{"compound": "Cs₃Au₂Br", "space_group": "#71", "system": "at 2 gigapascals", "method": "PET-OMat-S (machine-learned potential)", "volume [Å³ per atom]": 43.5}
{"compound": "Na₂LiAc₃Sb₃H₃", "space_group": "#155", "method": "r2SCAN meta-GGA", "volume [Å³ per atom]": 22.9}
{"compound": "Zr₄PdAg", "space_group": "#65", "method": "r2SCAN meta-GGA", "volume [Å³ per atom]": 20.7}
{"compound": "SiO2", "space_group": "Pnma", "observed": "SiO2 (P3221): volume = 12.54 Å³/atom (diffraction)", "method": "HSE06 hybrid DFT", "volume [Å³ per atom]": 8.4}
{"compound": "ScAl4N5", "space_group": "I-4m2", "system": "-2.25% uniaxial strain along [100]", "method": "DFT (PBEsol)", "volume [Å³ per atom]": 11.1}
{"compound": "Li₂TlPO₄", "space_group": "#121", "method": "MACE-MPA-0 (machine-learned potential)", "volume [Å³ per atom]": 13.1}
{"compound": "Sr₂MgP₂", "space_group": "#36", "method": "vdW-DF3-opt2", "volume [Å³ per atom]": 26.4}
{"compound": "KNaZrCl6", "space_group": "I-4", "method": "r2SCAN+D3(BJ)-ATM", "volume [Å³ per atom]": 26.5}
{"compound": "BeZn4Se5", "space_group": "I-4", "method": "PET-OMat-S+D3(BJ) (machine-learned potential)", "volume [Å³ per atom]": 21.3}
{"compound": "Ni3Sn4", "space_group": "C2/m", "observed": "volume = 17.86 Å³/atom (diffraction)", "method": "DFT-LDA", "volume [Å³ per atom]": 16.9}
{"compound": "InGa₅As₆", "space_group": "#157", "method": "PET-OMat-S (machine-learned potential)", "volume [Å³ per atom]": 24.7}
{"compound": "4H-SnS₂", "method": "r2SCAN+rVV10", "volume [Å³ per atom]": 23.0}
{"compound": "Ca₂AgGa", "space_group": "#123", "method": "MS0", "volume [Å³ per atom]": 25.1}
{"compound": "Ti₃Pt₄", "space_group": "#139", "system": "uniaxially strained by +0.8% along [100]", "method": "DFT (PBEsol)", "volume [Å³ per atom]": 15.6}
{"compound": "BaSrAl₄", "space_group": "#216", "method": "MS-PBEl", "volume [Å³ per atom]": 24.9}
{"compound": "Ti₂Tl", "space_group": "#139", "method": "MACE-MPA-0 (machine-learned potential)", "volume [Å³ per atom]": 19.0}